Calculated properties

compound & symmetry & case & theory & remark & result & observed \\
\hline
Ba$_{2}$MgB$_{2}$O$_{6}$ & No. 12 & on the lattice of Sr2MgB2O6 & r²SCAN+D3(BJ)-ATM & - & theoretical minimum vertical band gap 6.064 eV & - \\
Mg$_{2}$Cd$_{3}$HgTe$_{6}$ (magnesium cadmium mercury telluride) & No. 156 & - & mBEEF & - & theoretical minimum vertical band gap 0.747 eV & - \\
ordered ZnS$_{0.2}$Se$_{0.8}$ & No. 160 & - & GW (G0W0 from PBEsol) & - & theoretical minimum vertical band gap 2.459 eV & ZnS0.2Se0.8 (P63mc): band gap 2.84 eV (nanostructure, UV-vis absorption edge) \\
BaAu2SiTe3Se & P1 & - & DD-r²SCANH & - & theoretical minimum vertical band gap 1.682 eV & - \\
Li$_{2}$TeIBr$_{5}$ & No. 8 & +2% uniaxial strain along [100] & ωB97X & - & theoretical minimum vertical band gap 6.688 eV & - \\
B3 magnesium sulfide & - & - & DD-RSH-CAM & - & theoretical minimum vertical band gap 5.532 eV & - \\
BaHfN2 & I-42d & on the lattice of BaTiN2 & SOGGA & - & theoretical minimum vertical band gap 2.339 eV & unstrained BaHfN2 (P4/nmm): smallest direct gap 2.18 eV (298 K, diffuse reflectance) \\
Cd3WN4 & I-42m & - & LC-ωPBE & - & theoretical minimum vertical band gap 8.056 eV & - \\
Bi$_{3}$AsSe$_{6}$ & No. 160 & +2% biaxial strain in the (0001) plane & HSE06+D3(BJ) & - & theoretical minimum vertical band gap 0.430 eV & - \\
HfSnO$_{4}$ (hafnium tin oxide) & No. 65 & -3% biaxial strain in the (001) plane & HSE06 hybrid DFT & - & theoretical minimum vertical band gap 4.371 eV & - \\
Li$_{2}$CdI$_{4}$ (lithium cadmium iodide) & No. 65 & - & r²SCAN+D3(BJ) & - & theoretical minimum vertical band gap 2.618 eV & - \\
ZrSiC$_{2}$ & No. 156 & at 2.5 GPa & SOGGA11 & - & theoretical minimum vertical band gap 0.985 eV & - \\
KNbO3 & P4mm & -4.5% uniaxial strain along [001], other dimensions held & DD-RSH-CAM & - & theoretical minimum vertical band gap 4.503 eV & - \\
WO3 & P21/c & +1.2% shear strain between [001] and [010] & M06-SX & - & theoretical minimum vertical band gap 3.723 eV & unstrained WO3 (monoclinic, P21/c): band gap 2.8 eV \\
RbMgSb (rubidium magnesium antimonide) & No. 129 & at 1.5 GPa & HSE06 hybrid DFT & - & theoretical minimum vertical band gap 1.753 eV & - \\
ordered BaHf$_{0.5}$Zr$_{0.5}$N$_{2}$ & No. 82 & - & HSE06 hybrid DFT & - & theoretical minimum vertical band gap 3.144 eV & - \\
ordered Rb$_{2}$S$_{0.5}$Se$_{0.5}$ & No. 123 & -1% biaxial strain in the (001) plane & HSE03+SOC & - & theoretical minimum vertical band gap 2.521 eV; strain energy 0.816 meV per atom; average in-plane stress (tensile positive) -0.318 GPa & - \\
Y$_{3}$InS$_{6}$ (yttrium indium sulfide) & No. 146 & - & DD-PBE0 & - & theoretical minimum vertical band gap 3.191 eV & - \\
Cs$_{4}$H$_{2}$ClBr & No. 10 & at 6 GPa & DFT (PBEsol) & doubtful: it relaxed to a cell whose proportions differ from the given one's by over 8% & theoretical minimum vertical band gap 2.555 eV & - \\
Rb$_{3}$NbSeTe$_{3}$ & No. 160 & +1.2% biaxial strain in the (0001) plane & r2SCAN meta-GGA & - & theoretical minimum vertical band gap 1.509 eV & - \\
Ca$_{2}$SeF$_{2}$ & No. 139 & - & LDA+SOC & - & theoretical minimum vertical band gap 2.724 eV & - \\
ScAuO$_{2}$ (scandium gold oxide) & No. 194 & - & PBEsol+U & - & theoretical minimum vertical band gap 1.896 eV & - \\
Sc$_{2}$InN$_{3}$ (scandium indium nitride) & No. 164 & -2.4% biaxial strain in the (0001) plane & PBE0 & - & theoretical minimum vertical band gap 3.853 eV & - \\
boron nitride & No. 42 & at 1 GPa & GW (G0W0 from HSE06) & - & theoretical minimum vertical band gap 6.880 eV & BN (hexagonal (h-BN), P63/mmc): smallest direct gap 6.45 eV (film, doped, 300 K, photocurrent excitation spectroscopy) \\